Calculated properties

* NaIn2N2 (R-3m, #166): r²SCAN+rVV10 atomic volume 16.5 Å^3/atom
* BaTaVO6 (P21, #4): r²SCAN+rVV10 atomic volume 13.0 Å^3/atom
* GeSiB5 (C2/m, #12): r²SCAN+rVV10 atomic volume 10.7 Å^3/atom
* Li14Mg4Cd2ZnSi7Te28 (Cm, #8): r²SCAN atomic volume 30.5 Å^3/atom
* Mg4Al2Te7 (Cc): r²SCAN atomic volume 33.5 Å^3/atom
* Hg2PoF5 (P41212): r²SCAN+rVV10 atomic volume 18.1 Å^3/atom
* As2S3 (R-3m, #166): r²SCAN+rVV10 atomic volume 20.4 Å^3/atom [expt.: As2S3 (P21/c): volume = 23.14 Å³/atom (diffraction)]
* Zn4SiO6 (I-4, #82): HSE atomic volume 11.6 Å^3/atom
* ZnRu2O4 (Fd-3m, #227): r²SCAN atomic volume 11.0 Å^3/atom
* K8LiTe (R3m, #160): r²SCAN atomic volume 63.2 Å^3/atom
* BaCa2Sn3Te3O18 (P312): r²SCAN atomic volume 14.2 Å^3/atom
* KTcO3 (Pm-3m): r²SCAN+rVV10 atomic volume 11.6 Å^3/atom
* Bi2Ge4Se7 (Cm, #8): r²SCAN+D4 atomic volume 25.4 Å^3/atom
* FeNiSb6 (C2/m, #12): r²SCAN atomic volume 23.5 Å^3/atom
* K2NiO3 (Cmcm, #63): r²SCAN+U atomic volume 14.7 Å^3/atom
* TaMoRe2 (Fm-3m): r²SCAN atomic volume 15.7 Å^3/atom